Simulation summary

formula & space group & system & expt. & theory & remark & result \\
\hline
SnGe3 & P-4m2 & +1% biaxial strain in the (100) plane & - & GFN1-xTB (tight binding) & without LO-TO splitting & highest phonon wavenumber at q = 0 (without LO–TO splitting) 227 cm^-1 \\
MnPdF4 & Cmmm & - & - & MACE-MPA-0 (machine-learned potential) & - & lowest ω_opt(Γ) (< 0 if imaginary) 73.12 cm^-1 \\
W2MoCrN4 & Cm & -0.75% biaxial strain in the (100) plane & - & DFT (PBE) & doubtful & lattice constant a 12.27 angstrom; b-axis lattice constant 2.810 angstrom; cell parameter along the c axis 4.873 angstrom; volumetric mass density 12.30 g/cm³; mean nearest-neighbor separation 2.106 angstrom; smallest first-neighbour distance of chromium 2.077 angstrom \\
2H-silicon & - & +1% biaxial strain in the (10-10) plane & unstrained Si (4-layer polytype, P63/mmc): highest zone-centre phonon 516 cm⁻¹ (powder, Raman at room temperature) & LAK & without LO-TO splitting & highest phonon wavenumber at q = 0 (without LO–TO splitting) 517 cm^-1 \\
Ag2ZnGeH8 & P3m1 & - & - & PET-MAD-S 1.6 (machine-learned potential) & - & lowest ω_opt(Γ) (< 0 if imaginary) -1033 cm^-1 \\
In2SeS & - & two-dimensional crystal & - & HSEsol & doubtful & IP 6.64 eV \\
Mg2GeO4 & Fd-3m & +2% biaxial strain in the (110) plane & - & GLLB-SC & - & electron effective mass 0.39 mₑ \\
HfSnO4 & R-3m & - & - & HSE06 hybrid DFT & - & theoretical band gap 3.42 eV \\
BaVO2S & Pmm2 & +2.25% uniaxial strain along [010], other dimensions held & - & DFT (PBE) & doubtful & strain energy Es 3.231 meV per atom \\
In3GaAs3Sb & Pmm2 & - & - & PBE+D3(BJ) & doubtful: it includes the strain energy of another functional's geometry & formation energy per atom -0.14 eV per atom \\
1T-NbTe2 & P-3m1 & +1.12% shear strain between [1-100] and [0001] & - & r2SCAN meta-GGA & - & density of states within about 0.2 eV of the Fermi energy 0.606 states/eV per atom; ⟨vF⟩ 4.864 10⁵ m/s \\
marcasite iron ditelluride & - & -3% uniaxial strain along [010] & unstrained FeTe2 (Pnnm): volume 21.44 Å³/atom (diffraction) & PET-OMat-S (machine-learned potential) & - & cell volume per atom 20.9 Å^3/atom \\
Sr2MnOsO6 & P4/mmm & - & - & PET-OMat-S (machine-learned potential) & - & polycrystalline shear modulus in the Voigt-Reuss-Hill approximation 56.04 GPa; E_Hill 146.7 GPa; C11 214.5 GPa; C12 84.37 GPa; C13 77.07 GPa; C33 245.8 GPa \\
gallium & Cmce & -3% biaxial strain in the (001) plane & Ga (Cmce): a = 4.521, b = 7.662, c = 4.527 Å (293 K, on the paper's own axes); unstrained Ga (alpha (A11), Cmce): density 5.91 g/cm³ & DFT (PBEsol) & - & lattice constant a 4.363 angstrom; b-axis lattice constant 7.417 angstrom; cell parameter along the c axis 4.625 angstrom; volumetric mass density 6.188 g/cm³; mean nearest-neighbor separation 2.453 angstrom; smallest first-neighbour distance of gallium 2.453 angstrom \\
Sr2CaMoO6 & Fm-3m & at 8 GPa & - & GLLB-SC & - & electron effective mass 1.14 mₑ \\
InGaN2 & P3m1 & - & - & WC & - & reciprocal of the direction-averaged inverse hole effective mass 0.143 mₑ \\
Zr2Ta5C7 & C2/m & -1.6% uniaxial strain along [001] & - & DFT (PBEsol) & - & cell volume per atom 11.3 Å^3/atom \\
Mg3Zn2S5 & I4/mmm & at 20 GPa & - & DFT (PBE) & - & electron effective mass 0.33 mₑ \\
TiPt2NiSi4 & Pm & +2% biaxial strain in the (010) plane & - & DFT (PBEsol) & - & cell volume per atom 14.5 Å^3/atom \\
SnGeO4 & Cmmm & - & - & DFT (PBE) & - & cell volume per atom 11.2 Å^3/atom \\
Mg3ZnO4 & P3m1 & +3% biaxial strain in the (11-20) plane & - & DFT (PBEsol) & - & theoretical band gap 1.91 eV \\
Ga4Te2SeS & P3m1 & - & - & PET-OMat-S+D3(BJ) (machine-learned potential) & - & cell volume per atom 26.4 Å^3/atom \\
Hg4MgSeTe4 & I-4 & +1.5% uniaxial strain along [110], other dimensions held & - & r2SCANh & - & theoretical smallest direct gap 0.441 eV \\
B1 lead sulfide & - & - & density 7.5 g/cm³ (300 K), a = 5.935 Å & rev-vdW-DF2 & - & volumetric mass density 7.499 g/cm³; mean nearest-neighbor separation 2.981 angstrom; lattice constant a 5.962 angstrom; shortest Pb nearest-neighbor distance 2.981 angstrom \\